Measurements on CdSe (P63mc) find a volume of 28.05 Å³/atom (diffraction). With r2SCAN, we obtain for zincblende cadmium(II) selenide a volume of 28.9 A^3/atom.